Calculated properties

Crystal	Symmetry	System	experiment	Functional	Remark	Result
Tl2MoO4	P212121	-	-	HSE06	-	calculated least direct gap 4.09 eV; calculated band gap with spin-orbit coupling 3.89 eV
Ta2PdS6	C2/m	-	-	vdW-DF3-opt2	-	magnetic moment 0.0 μB per atom
Hg2Sn3S8	C2/m	-	-	r²SCAN+rVV10	-	Debye mean of the sound speeds 2.05 km/s; highest sound speed in any direction 4.84 km/s; lowest sound speed in any direction 1.28 km/s; acoustic impedance of a polycrystal 21.1 MRayl; least lattice thermal conductivity at 300 K by Cahill's model 0.51 W/(m K)
NiGeS	Cc	-	-	r²SCAN, of the electrons alone, at long wavelengths	-	refractive index 4.322; birefringence 0.357
LiScIn2Br6	Fm-3m	-	-	r²SCAN+rVV10 with independent particles and HSE06's gap, where absorption reaches 1 per μm	by direct transitions alone, 0.21 eV above the indirect gap	photon energy at which absorption reaches 1 per μm 4.17 eV
Ac3GaBr3	Pm-3m	-	-	r²SCAN+rVV10	-	calculated band gap 0.0 eV
BaMg2Sn2	P4/nmm	wavelength: 633, thickness: 10	-	r²SCAN+rVV10, for the best-conducting or the mean polarisation	above a zero of ε1 at 1.38 eV that is too damped to count	energy of the lowest plasmon for the best-conducting or the mean polarisation 11.23 eV
β-LiAlH4	-	-	LiAlH4 (P21/c): volume = 11.47 Å³/atom (diffraction)	r²SCAN+rVV10	-	volume 9 Å³ per atom
dolomite-type BaTi(BO3)2	R-3	window: 120 400	-	PBEsol	-	strongest Raman line between 120 and 400 cm⁻¹ 370 cm⁻¹; scattering efficiency of the strongest Raman line between 120 and 400 cm⁻¹ 272.1 10⁻⁹ per cm and steradian; scattering efficiency of all the Raman lines between 120 and 400 cm⁻¹, longitudinal ones aside 537.6 10⁻⁹ per cm and steradian; share of the strongest Raman line between 120 and 400 cm⁻¹ in the spectrum's area 27 %; highest vibration at Γ, without the longitudinal shift 1220 cm⁻¹
TlPt2S3	P63mc	-	-	r²SCAN, of the electrons alone, at long wavelengths	-	birefringence 0.422; refractive index 3.505
Li2CoRhS4	P2/m	-	-	HSE06	-	calculated band gap 1.8 eV
PbLaAgCl6	P3	-	-	r²SCAN+rVV10	-	density 5.15 g/cm³; energy above competing phases 1 meV/atom; cohesive energy 3.95 eV/atom
orthorhombic HgO	-	-	static permittivity = 9.4 (yellow, 298 K, at 100 kHz)	r²SCAN+rVV10	-	static dielectric constant 11
Ca3P2	Pnma	-	-	r²SCAN+rVV10	without LO-TO splitting	highest zone-center phonon 327 cm⁻¹
rock-salt TaC	Fm-3m	-	-	r²SCAN	-	magnetic moment 0.0 μB per atom
YHg	Pm-3m	-	-	r²SCAN	-	phonon-limited resistivity at 300 K along the best direction in r2SCAN 31.93 μΩ cm; ratio of the highest to the lowest resistivity by direction in r2SCAN 1; phonon-limited resistivity at 77 K by Ziman's formula in r2SCAN 7.08 μΩ cm; rise of the phonon-limited resistivity with temperature at 300 K in r2SCAN 0.341 % per K; Drude lifetime of the electrons at 300 K in r2SCAN 6.5 fs; plasma energy in r2SCAN 4.87 eV
TiS2	R-3m	-	-	r²SCAN+D4	-	calculated Kane energy of the transition across the least direct gap 2.04 eV
Na2Ca3AgAs3	Amm2	-	-	HSE06	-	formation energy -0.9 eV per atom
BaAlSi	P-6m2	-	-	r²SCAN	-	density 3.82 g/cm³; energy above competing phases -35 meV/atom; cohesive energy 3.90 eV/atom; states at Fermi level 0.46 per eV per atom
Sr(OH)Cl	P63mc	-	-	HSE06	-	calculated least direct gap 6.59 eV
Ta2CoSi2	Immm	-	-	PBE	-	volume 14 Å³ per atom
Ho2CBi	P63/mmc	-	-	PBEsol, at 300 K with vibrations	-	volume at 300 K with vibrations by PBEsol 21.87 Å³ per atom
Ba2AgO2Cl	R-3m	-	-	the Bethe-Salpeter equation (on r²SCAN's bands)	-	total oscillator strength of the first bright exciton 0.35 per nm³; height of the lowest singlet exciton above the lowest triplet 128.2 meV; best-polarised oscillator strength of the first bright exciton 0.5 per nm³; binding energy of the lowest singlet exciton by the Bethe-Salpeter equation 1.052 eV; height of the first bright exciton above the lowest singlet 44 meV; separation of the lowest singlet from the first that isn't dark 44 meV
CsCuCd2Te3	Ama2	compare: mixture	-	RPBE against the same mixture relaxed again	-	energy in RPBE above the mixture of its competing phases 49 meV per atom